ZrTiN2O (Cm, No. 8), uniaxial strain ε = -1.6% along [100] | DFT-PBEsol | lattice parameter along the a axis 12.91 angstrom | cell parameter along the b axis 3.199 angstrom | lattice parameter c 8.023 angstrom | density ρ 5.633 g/cm3 | mean distance to the closest neighbouring atom 2.027 angstrom | minimum distance from Zr to its nearest neighbors 2.098 angstrom
thortveitite-type Mg2As2O7, uniaxial strain ε = -1% along [100] | DFT-PBE | lattice parameter along the a axis 6.548 angstrom | cell parameter along the b axis 8.701 angstrom | lattice parameter c 4.849 angstrom | density ρ 3.829 g/cm3 | mean distance to the closest neighbouring atom 1.777 angstrom | minimum distance from As to its nearest neighbors 1.705 angstrom [lab value: Mg2As2O7 (C2/m): a = 6.567, b = 8.524, c = 4.739 Å (X-ray diffraction, on the paper's own axes); unstrained Mg2As2O7 (thortveitite type, C2/m): density 3.982 g/cm³ (directly measured density)]
Ta2Zr2CN3 (P4/mmm, No. 123), pressurized to 8 GPa | DFT-r2SCAN | lattice parameter along the a axis 4.463 angstrom | lattice parameter c 4.488 angstrom | density ρ 11.11 g/cm3 | mean distance to the closest neighbouring atom 2.232 angstrom | ⟨d_NN⟩ (Zr site, 6-fold coordination) 2.236 angstrom
TiSn2Se6 (R-3, No. 148), -1.5% (0001) biaxial strain | PBE+D3(BJ) | lattice parameter along the a axis 6.477 angstrom | lattice parameter c 17.57 angstrom | density ρ 5.923 g/cm3 | mean distance to the closest neighbouring atom 2.609 angstrom | minimum distance from Sn to its nearest neighbors 2.712 angstrom | d_max from Sn to its first coordination shell 2.713 angstrom
ZrNbO4 (P-4m2, No. 115), -0.75% (001) biaxial strain | DFT-r2SCAN | lattice parameter along the a axis 3.548 angstrom | lattice parameter c 5.149 angstrom | density ρ 6.355 g/cm3 | mean distance to the closest neighbouring atom 2.046 angstrom | minimum distance from Zr to its nearest neighbors 2.061 angstrom | d_max from Zr to its first coordination shell 2.061 angstrom
ErCoGa (Pnma, No. 62) | DFT-PBE | lattice parameter along the a axis 6.652 angstrom | cell parameter along the b axis 4.084 angstrom | lattice parameter c 7.624 angstrom [lab value: a = 6.973, b = 4.35, c = 6.98 Å (diffraction, on the paper's own axes)]
CuAu-ordered GaInP2 (P-4m2, No. 115), +2.4% (001) biaxial strain | DFT-PBEsol | lattice parameter along the a axis 4.084 angstrom | lattice parameter c 5.551 angstrom | density ρ 4.421 g/cm3 | mean distance to the closest neighbouring atom 2.438 angstrom | minimum distance from P to its nearest neighbors 2.405 angstrom | d_max from P to its first coordination shell 2.537 angstrom
Au4Ga7Al (Amm2) | DFT-PBEsol | lattice parameter along the a axis 4.263 angstrom | cell parameter along the b axis 8.611 angstrom | lattice parameter c 12.29 angstrom | density ρ 9.594 g/cm3 | mean distance to the closest neighbouring atom 2.626 angstrom
BaSrCoNiO5 (Pmmm) | DFT-PBE | lattice parameter along the a axis 3.773 angstrom | cell parameter along the b axis 5.574 angstrom | lattice parameter c 5.590 angstrom | density ρ 5.968 g/cm3 | mean distance to the closest neighbouring atom 2.064 angstrom | minimum distance from Ba to its nearest neighbors 2.768 angstrom
Pt2CuAl (P4/mmm, No. 123), uniaxial strain ε = -1.5% along [110] | DFT (LDA) | lattice parameter along the a axis 3.881 angstrom | lattice parameter c 3.503 angstrom | density ρ 15.13 g/cm3 | mean distance to the closest neighbouring atom 2.614 angstrom | minimum distance from Al to its nearest neighbors 2.614 angstrom | d_max from Al to its first coordination shell 2.765 angstrom
YSc4N5 (C2/m, No. 12), -4.5% (010) biaxial strain | DFT-PBE | lattice parameter along the a axis 10.30 angstrom | cell parameter along the b axis 3.333 angstrom | lattice parameter c 7.622 angstrom | density ρ 4.937 g/cm3 | mean distance to the closest neighbouring atom 2.168 angstrom | minimum distance from Y to its nearest neighbors 2.264 angstrom
CuInO2 (P4mm), at 4 GPa | DFT-PBE | lattice parameter along the a axis 3.950 angstrom | lattice parameter c 3.083 angstrom | density ρ 7.260 g/cm3 | mean distance to the closest neighbouring atom 2.069 angstrom | minimum distance from O to its nearest neighbors 1.982 angstrom | dilatation ΔV/V -8.523 %
TaNbO5 (Pm, No. 6) | DFT-r2SCAN | lattice parameter along the a axis 3.842 angstrom | cell parameter along the b axis 3.858 angstrom | lattice parameter c 6.797 angstrom | density ρ 6.067 g/cm3 | mean distance to the closest neighbouring atom 1.925 angstrom | ∠(a, c) of the conventional cell 105.9 degrees
Fe4Co3Ni (Cmmm, No. 65) | DFT-PBEsol | lattice parameter along the a axis 5.579 angstrom | cell parameter along the b axis 11.04 angstrom | lattice parameter c 2.848 angstrom | density ρ 8.685 g/cm3 | mean distance to the closest neighbouring atom 2.419 angstrom | minimum distance from Fe to its nearest neighbors 2.416 angstrom
GdAgTi2O6 (Pmc2_1, No. 26) | PBE+U | lattice parameter along the a axis 7.797 angstrom | cell parameter along the b axis 5.418 angstrom | lattice parameter c 5.562 angstrom
InAlPSb (P3m1, No. 156) | DFT-PBE | lattice parameter along the a axis 4.254 angstrom | lattice parameter c 7.136 angstrom | density ρ 4.374 g/cm3 | mean distance to the closest neighbouring atom 2.585 angstrom | minimum distance from P to its nearest neighbors 2.534 angstrom | d_max from P to its first coordination shell 2.583 angstrom